Task: estimate the r2SCAN meta-GGA result for Sc2MnRu3Si4 in C222.
Answer: average bond length from Ru to its 4 closest atoms 2.345 Å

Task: estimate the DFT-LDA result for Ga2AlBAs4 in P3m1.
Answer: mean atomic volume 20.0 Å³ per atom

Task: estimate the HISS result for LaRhIn2 intermetallic in Cmcm.
Answer: mean atomic volume 23.0 Å³ per atom
Experimentally, LaRhIn2 (Cmcm) has a volume of 22.85 Å³/atom (diffraction).

Q: What does DFT (PBEsol) give for As2 Ga4 P1 Sb1 in Pmm2?
A: The minimum optical phonon frequency ω_min at the Γ point (imaginary modes negative) is 53.21 cm⁻¹, the lattice thermal conductivity at room temperature, averaged over x, y and z is 19.41 W m⁻¹ K⁻¹ and the mean phonon thermal conductivity κ_ph at room temperature, excluding phonon-isotope scattering is 19.78 W m⁻¹ K⁻¹.

Task: estimate the optB88-vdW result for silver thorium bromide (Ag2ThBr6) in P-31m.
Answer: ΔE_f -1.41 eV atom⁻¹

Q: What does r²SCAN+D3(BJ) give for PdPbS4 in C2/m?
A: The mean distance d_avg of the 6 nearest atoms from the Pb site is 2.662 Å.

Q: What does r2SCAN meta-GGA give for Ga4 N1 P2 Sb1 in R3m (fixed Ga4NP2As cell)?
A: The minimum optical phonon frequency ω_min at the Γ point (imaginary modes negative) is 34.25 cm⁻¹.

Q: What does optB88-vdW give for HfZr2Co3Zn3In3 in Imm2?
A: The ΔE_f is -0.18 eV atom⁻¹.

Task: estimate the DFT (PBEsol) result for cesium niobium sulfide (CsNbS3) in Amm2.
Answer: isotropic aggregate V_S 1.502 km s⁻¹ and Debye temperature from elastic constants 164.9 K

Task: estimate the r2SCAN meta-GGA result for lithium metavanadate (LiVO3) in Cm.
Answer: hole effective mass (harmonic mean over directions) 2.898 m_0, VRH shear modulus G 12.55 GPa, polycrystalline Young's modulus (Hill) 34.47 GPa, ν_H 0.373 and speed of sound (longitudinal, polycrystalline) 5.178 km s⁻¹

Task: estimate the MACE-MPA-0 (machine-learned potential) result for SrNi2Si2 in I4/mmm (-3.6% biaxial strain in the (001) plane) (remark: without LO-TO splitting).
Answer: highest optical phonon frequency at Γ 301 cm⁻¹

Q: What does SevenNet-0 (machine-learned potential) give for Ba1 Bi2 Ca1 I2 O4 in Amm2 (biaxially strained by +2% in the (001) plane)?
A: The energy relative to the unstrained structure is 5.679 meV per atom and the average in-plane normal stress (+ tensile, − compressive) is 1.838 GPa.